Crystal & Symmetry & System & experiment & Method & Calculated smallest direct gap [eV] \\
\hline
BaPbSr2Hf4O12 & I4/mmm & at 15 GPa & - & PBE0@PBE & 6.174 \\
CdMg$_3$Te$_4$ & Amm2 & - & CdMg3Te4 (alloy, F-43m): band gap = 2.8 eV (film) & HSE06@PBE & 2.558 \\